First-principles data

DFT-LDA gives B2 potassium iodide (remark: without LO-TO splitting) a highest optical phonon frequency at Γ of 88 cm-1. In the lab, KI (Fm-3m) shows a highest zone-centre phonon of 101 cm⁻¹ (film, far-infrared transmission). MACE-MPA-0 (machine-learned potential) predicts that Cd1 Mg1 Se10 Sn8 [P3m1, no. 156] has a cell volume per atom of 32.8 Å^3/atom. GGA-PBEsol gives O8 Si2 Ta1 Y1 [I-4m2, no. 119] a low-frequency dielectric constant of 12.5. PET-OMAD-S (machine-learned potential) predicts that Br2 Ca6 Cl1 Sb3 [P31m, no. 157] has a cell volume per atom of 34.1 Å^3/atom. GGA-PBEsol predicts that Ni1 Pd2 Pt1 Si4 [Pm, no. 6] (biaxial ε∥ = +1.5%, (001) plane) has a cell volume per atom of 14.2 Å^3/atom. r²SCAN predicts that Nb1 O6 Pb2 Sc1 [Amm2, no. 38] has a calculated Eg^dir of 3.173 eV. Measurements on Nb1 O6 Pb2 Sc1 (alloy, Pm-3m) find a band gap of 3.2 eV (optical absorption edge). GGA-PBEsol gives colquiriite-type LiCaCrF6 (ferromagnetically ordered) a formation energy of -3.18 eV atom⁻¹. GGA-PBE gives Mg2CdZnO4 [Pm] (-1.6% biaxial strain in the (001) plane) a first-shell Zn bond distance (max.) of 2.041 Å and a strain perpendicular to the (001) plane of 1.664 %. HSEsol gives Cu1 Mg1 O2 [P-6m2, no. 187] a magnetic moment of 0.25 μB/atom. GGA-PBEsol gives Fe3 Mn5 [I4/mmm, no. 139] (remark: doubtful) a cell volume per atom of 10.1 Å^3/atom. GGA-PBE gives Cl6 Li1 Pb2 Rb1 [P4/mmm, no. 123] (3 GPa) a calculated Eg^dir of 1.934 eV. GFN1-xTB (tight binding) predicts that C5 Si4 Sn1 [Imm2, no. 44] has a GH of 121.1 GPa, an aggregate Young's modulus Y (VRH) of 301.0 GPa, a νH of 0.242, a hardness (Vickers, empirical estimate) of 18.29 GPa and a polycrystalline longitudinal elastic wave velocity vl of 9.248 km/s. GGA-PBE gives body-centered cubic elemental potassium a near-Fermi-level density of states (DOS, window half-width ≈ 0.2 eV) of 0.744 states/eV per atom, a ⟨vF⟩ of 8.355 10⁵ m/s, a GH of 1.24 GPa, an aggregate Young's modulus Y (VRH) of 3.34 GPa, an elastic stiffness constant C11 of 4.08 GPa and an elastic stiffness constant C12 of 3.43 GPa. Measurements on it find a shear modulus of 1.3 GPa (bcc), a Young's modulus of 3.5 GPa (bcc, 83 K), a C11 of 3.72 GPa (295 K) and a C12 of 3.14 GPa (cubic, single crystal, 295 K). r²SCAN gives Al2 As3 Sc1 [P-6m2, no. 187] (keeping the ScAl2P3 lattice) a near-Fermi-level density of states (DOS, window half-width ≈ 0.2 eV) of 0.169 states/eV per atom. rev-vdW-DF2 predicts that FeBN2 [P-3m1] (at 2 GPa) has a cell volume per atom of 9.3 Å^3/atom. GGA-PBEsol gives a free-standing 2D crystal of Ba3 Cl5 I1 (keeping the Pb3ICl5 lattice) a ⟨dNN⟩ of 3.011 Å, a distance between the outermost atomic planes of 3.832 Å and an avg. NN distance at the Ba site (6 neighbors) of 3.035 Å.